Computed values

hexagonal Li2Ni3NbO8 [P6_3mc, No. 186] by PBE+U => unit-cell edge length a 5.870 Å, c-axis lattice parameter 9.632 Å
orthorhombic W2Si3Ge [Amm2, No. 38], +2.4% (001) biaxial strain by r2SCAN => unit-cell edge length a 4.695 Å, b lattice parameter 4.695 Å, c-axis lattice parameter 7.835 Å, density ρ 10.09 g cm⁻³, mean distance to the closest neighbouring atom 2.585 Å, minimum first-shell coordination distance d_min of Si 2.550 Å
trigonal Ga5AlP6 [P3m1, No. 156], uniaxial strain ∥ [1-100]: -0.5% by PBE => unit-cell edge length a 3.868 Å, c-axis lattice parameter 19.19 Å, density ρ 3.737 g cm⁻³, mean distance to the closest neighbouring atom 2.376 Å, minimum first-shell coordination distance d_min of P 2.373 Å, longest P–X distance (X = first-shell neighbor) 2.393 Å
orthorhombic CaLaCoO4 [P2_12_12_1, No. 19] by PBE+U => unit-cell edge length a 5.683 Å, b lattice parameter 6.902 Å, c-axis lattice parameter 10.67 Å
rhombohedral PdAu2In3 [R3m, No. 160], +1.5% (0001) biaxial strain by PBE => unit-cell edge length a 4.675 Å, c-axis lattice parameter 22.18 Å, density ρ 10.03 g cm⁻³, mean distance to the closest neighbouring atom 2.767 Å, minimum first-shell coordination distance d_min of In 2.719 Å, longest In–X distance (X = first-shell neighbor) 3.524 Å
orthorhombic PtNiGe2 [Pmc2_1, No. 26] by PBE => unit-cell edge length a 3.598 Å, b lattice parameter 6.061 Å, c-axis lattice parameter 5.610 Å, density ρ 10.83 g cm⁻³, mean distance to the closest neighbouring atom 2.426 Å, minimum first-shell coordination distance d_min of Ge 2.411 Å
hexagonal Ba2CuSe3 [P-6, No. 174], at a pressure of 4.5 GPa by r2SCAN => unit-cell edge length a 7.357 Å, c-axis lattice parameter 4.406 Å, density ρ 4.624 g cm⁻³, mean distance to the closest neighbouring atom 2.522 Å, minimum first-shell coordination distance d_min of Ba 3.001 Å, longest Ba–X distance (X = first-shell neighbor) 3.118 Å
orthorhombic Ni4Si2P [Pnma, No. 62] by PBE => unit-cell edge length a 4.927 Å, b lattice parameter 3.702 Å, c-axis lattice parameter 17.72 Å
CrNiAl [Amm2] by PBE => unit-cell edge length a 7.864 Å, b lattice parameter 4.935 Å, c-axis lattice parameter 8.144 Å
monoclinic Ag3In4Sn [Pm, No. 6], uniaxial strain ∥ [001]: +2% by PBEsol => unit-cell edge length a 5.420 Å, b lattice parameter 4.482 Å, c-axis lattice parameter 7.383 Å, density ρ 8.357 g cm⁻³, mean distance to the closest neighbouring atom 2.852 Å, minimum first-shell coordination distance d_min of In 2.779 Å
tetragonal BaCrO2 [P4/mmm, No. 123], -2% (001) biaxial strain by PBE => unit-cell edge length a 3.912 Å, c-axis lattice parameter 4.002 Å, density ρ 6.002 g cm⁻³, mean distance to the closest neighbouring atom 2.166 Å, minimum first-shell coordination distance d_min of Ba 2.798 Å, longest Ba–X distance (X = first-shell neighbor) 2.798 Å
trigonal BaAlSiH [P3m1, No. 156] by rVV10 => unit-cell edge length a 4.333 Å, c-axis lattice parameter 5.265 Å, density ρ 3.751 g cm⁻³, mean distance to the closest neighbouring atom 2.154 Å; vs expt.: a = 4.309 Å (powder)
trigonal MgZnSe2 [P3m1, No. 156] by PBEsol => unit-cell edge length a 4.086 Å, c-axis lattice parameter 6.712 Å, density ρ 4.238 g cm⁻³, mean distance to the closest neighbouring atom 2.475 Å, minimum first-shell coordination distance d_min of Mg 2.528 Å, longest Mg–X distance (X = first-shell neighbor) 2.583 Å
monoclinic GeSiN2O [Cm, No. 8], -1.5% (001) biaxial strain by LDA => unit-cell edge length a 5.515 Å, b lattice parameter 8.905 Å, c-axis lattice parameter 4.976 Å, density ρ 3.934 g cm⁻³, mean distance to the closest neighbouring atom 1.694 Å, minimum first-shell coordination distance d_min of Si 1.618 Å
rhombohedral AgAuCd2Bi2 [R3m, No. 160], -1% (0001) biaxial strain by PBE => unit-cell edge length a 4.783 Å, c-axis lattice parameter 23.90 Å, density ρ 9.970 g cm⁻³, mean distance to the closest neighbouring atom 2.942 Å, minimum first-shell coordination distance d_min of Au 2.939 Å, longest Au–X distance (X = first-shell neighbor) 2.968 Å
tetragonal Cr4Mn4Ge7 [I4/mmm, No. 139] by PBE => unit-cell edge length a 12.95 Å, c-axis lattice parameter 5.066 Å
V2WNb2C5 [R-3m], -1% biaxial strain in the (0001) plane by PBEsol => unit-cell edge length a 3.020 Å, c-axis lattice parameter 37.47 Å, density ρ 8.947 g cm⁻³, mean distance to the closest neighbouring atom 2.126 Å, minimum first-shell coordination distance d_min of C 2.082 Å, longest C–X distance (X = first-shell neighbor) 2.206 Å
trigonal CdTiNSb [P3m1, No. 156] by PBE => unit-cell edge length a 4.126 Å, c-axis lattice parameter 6.343 Å, density ρ 5.257 g cm⁻³, mean distance to the closest neighbouring atom 2.166 Å
AlBP2 [P-3m1], at 6 GPa by PBE+D3(BJ) => unit-cell edge length a 3.190 Å, c-axis lattice parameter 12.21 Å, density ρ 3.079 g cm⁻³, mean distance to the closest neighbouring atom 2.072 Å, minimum first-shell coordination distance d_min of B 1.902 Å, longest B–X distance (X = first-shell neighbor) 1.902 Å
α-cesium chloride [Pm-3m, No. 221], +1% (111) biaxial strain by PBEsol => unit-cell edge length a 4.080 Å, density ρ 4.117 g cm⁻³, mean distance to the closest neighbouring atom 3.492 Å, minimum first-shell coordination distance d_min of Cl 3.492 Å, longest Cl–X distance (X = first-shell neighbor) 3.547 Å, relative change in the (111) interplanar spacing -0.760 %; vs expt.: unstrained CsCl (cubic CsCl type, Pm-3m): a = 4.12 Å (quoted experimental value); unstrained CsCl (cubic, Pm-3m): density 3.99 g/cm³
orthorhombic ZrTiCr2Fe2 [Amm2, No. 38], -3% (010) biaxial strain by PBE => unit-cell edge length a 7.898 Å, b lattice parameter 5.048 Å, c-axis lattice parameter 8.043 Å, density ρ 7.348 g cm⁻³, mean distance to the closest neighbouring atom 2.457 Å, minimum first-shell coordination distance d_min of Cr 2.287 Å
orthorhombic Co3Ni2Si10 [Immm, No. 71], -2% (001) biaxial strain by r2SCAN => unit-cell edge length a 3.689 Å, b lattice parameter 5.221 Å, c-axis lattice parameter 19.14 Å, density ρ 5.180 g cm⁻³, mean distance to the closest neighbouring atom 2.267 Å, minimum first-shell coordination distance d_min of Ni 2.274 Å
rhombohedral Y3Sc4N7 [R3m, No. 160] by PBE => unit-cell edge length a 3.317 Å, c-axis lattice parameter 56.82 Å, density ρ 5.011 g cm⁻³, mean distance to the closest neighbouring atom 2.332 Å
Zr2WVO8 [Cmmm], -1% biaxial strain in the (001) plane by r2SCAN => unit-cell edge length a 6.653 Å, b lattice parameter 6.729 Å, c-axis lattice parameter 6.373 Å, density ρ 6.347 g cm⁻³, mean distance to the closest neighbouring atom 1.969 Å, minimum first-shell coordination distance d_min of V 2.011 Å